DFT results

Compound, Symmetry, Case, Method, Result, measured
CdZnSSe, P3m1, "+2% biaxial strain in the (0001) plane, other dimensions held", HSE06@PBE, calculated band gap 1.89 eV, "Cd0.5Zn0.5S0.5Se0.5 (wurtzite, P63mc): band gap 2.45 eV (film, 300 K, optical transmission)"
Ti2NbN3, Pmmm, -, PET-MAD-S 1.6 (machine-learned potential), volume 10.0 Å³ per atom, -